We ran r²SCAN on TlInSnS4 (Pmma) and found that its volumetric mass density is 4.96 g/cm^3, its decomposition energy ΔE<sub>d</sub> (compound minus competing phases) is -16 meV per atom and its cohesive energy (E<sub>coh</sub>) is 3.40 eV atom⁻¹. We ran r2SCAN+rVV10 on AgCs (Pm-3m, cubic) and found that its volumetric mass density is 4.89 g/cm^3, its cohesive energy (E<sub>coh</sub>) is 1.83 eV atom⁻¹ and its total density of states (TDOS) at E<sub>F</sub> is 0.028 per eV per atom. We ran r2SCAN+U on clinopyroxene MnGeO<sub>3</sub> and found that its volumetric mass density is 4.88 g/cm^3 and its decomposition energy ΔE<sub>d</sub> (compound minus competing phases) is -13 meV per atom. In the lab, MnGeO3 (orthopyroxene (enstatite type), Pbca) shows a density of 4.777 g/cm³ (X-ray lattice constants). We ran GGA-PBE on Cu<sub>2</sub>SrSiSe<sub>4</sub> (Ama2, orthorhombic) and found that its volumetric mass density is 4.86 g/cm^3 and its cohesive energy (E<sub>coh</sub>) is 3.71 eV atom⁻¹. When LaP (P6<sub>3</sub>/mmc, hexagonal) is calculated with GGA-PBE, the volume is 27.3 Å³ per atom. In experiments on LaP (Fm-3m), the volume is 27.18 Å³/atom (diffraction). When FeLiAs (P4/nmm, tetragonal) is calculated with r²SCAN, the volumetric mass density is 4.84 g/cm^3, the decomposition energy ΔE<sub>d</sub> (compound minus competing phases) is -19 meV per atom, the cohesive energy (E<sub>coh</sub>) is 3.53 eV atom⁻¹ and the total density of states (TDOS) at E<sub>F</sub> is 0.08 per eV per atom. When trirutile-type Ta<sub>2</sub>NiO<sub>6</sub> is calculated with r²SCAN, the highest magnetic moment on any atom is 1.66 Bohr magnetons, the magnetization is 0.00 T and the energy of the lowest non-ferromagnetic order relative to the ferromagnetic state is -7 meV per magnetic atom. Experiment gives it an ordered moment of 1.6 μB (for Ni, 1.5 K, neutron powder diffraction). We ran r²SCAN on BaTcPF (P4/nmm) and found that its highest magnetic moment on any atom is 0.24 Bohr magnetons, its magnetization is 0.04 T, its absolute value of the spin polarization at E<sub>F</sub> is 0.0 % and its energy of the lowest non-ferromagnetic order relative to the ferromagnetic state is 4 meV per magnetic atom. We ran r²SCAN on Nb<sub>2</sub>CuO<sub>6</sub> (P2<sub>1</sub>/c, monoclinic) and found that its computed energy gap is 0.93 eV. Measurements on Nb2CuO6 (phase not stated) find a band gap of 1.9 eV (powder, p-type, solution combustion synthesis, calcined at 600 C). We ran r2SCAN+U on ReTiFeO<sub>7</sub> (R3, rhombohedral) and found that its magnetic moment is 0.00 μ_B/atom. When VFeCoBe (P42/mmc) is calculated with r²SCAN, the E<sub>form</sub> is -0.17 eV atom⁻¹. We ran r²SCAN on CsICl (I4/mmm, tetragonal) and found that its magnetic moment is 0.00 μ_B/atom. When monoclinic InLi<sub>3</sub>Cl<sub>6</sub> is calculated with r²SCAN, the E<sub>form</sub> is -1.78 eV atom⁻¹. We ran r2SCAN+U on CrPdKF<sub>6</sub> (Cc, monoclinic) and found that its computed minimum direct energy gap is 1.16 eV. We ran r2SCAN+U on K2Ni2F9 (P3m1) and found that its volume is 14.1 Å³ per atom. We ran r²SCAN on C15 Ir<sub>2</sub>Y (Fd-3m, cubic) and found that its bulk elastic modulus is 214 GPa.